DFT results

crystal  space group  functional  volume [Å³/atom]  lab value
rhombohedral Mg8As4BrCl3  R-3m  PBE  22.4  -
orthorhombic Ni2GeSi  Pmm2  LDA  11.7  -
Co  Fm-3m  PBEsol  10.4  volume = 11.17 Å³/atom (diffraction)
trigonal lanthanum yttrium oxide  P3m1  CHGNet 0.3.0 (machine-learned potential)  15.3  -
Al2GaAs3  P3m1  PBEsol  23.0  -
hexagonal SrAg4Au  P-6m2  PET-OMAD-S (machine-learned potential)  20.7  -
high quartz (silicon dioxide)  -  MACE-MPA-0 (machine-learned potential)  14.0  volume = 13.23 Å³/atom (diffraction)
monoclinic AlBN2  Cm  PET-MAD-S 1.6+D3(BJ) (machine-learned potential)  8.0  -
TiSiO4  F-43m  PBEsol  20.6  -
Ag  Fm-3m  LDA  16.1  volume = 16.87 Å³/atom (diffraction)
cubic Lu4Se3S  Pm-3m  PBE  21.7  -
monoclinic Sc2AlGaO6  Cm  r²SCAN  11.6  -
zinc-blende SiGe  F-43m  SCAN  21.3  -
cubic Al3InN4  Pm-3m  PET-MAD-S 1.6 (machine-learned potential)  9.5  -
L12 Fe3Pd  Pm-3m  MEAM (force field)  12.7  volume = 13.91 Å³/atom (diffraction)
defect chalcopyrite CdGa2Te4  I-4  PBEsol  31.3  volume = 31.32 Å³/atom (diffraction)
Au  Im-3m  PBEsol  17.1  Au (Fm-3m): volume = 16.88 Å³/atom (293 K, diffraction)
Pt3NiSi4  Pm  PET-OMat-S (machine-learned potential)  14.5  -
monoclinic lanthanum niobate  P2/c  r²SCAN  13.8  LaNbO4 (C2/c): volume = 13.85 Å³/atom (diffraction)
Heusler LiPd2Ge  Fm-3m  PET-MAD-S 1.6 (machine-learned potential)  13.7  -
Ga8TeSSe6  Cm  PBE+D3(BJ)  24.7  -
tetragonal CsSeO4  I4_1/amd  PBEsol  19.9  -
orthorhombic MgZn4O5  Imm2  r²SCAN  11.8  -
monoclinic Sn2PtS3Se3  Cm  rVV10  23.7  -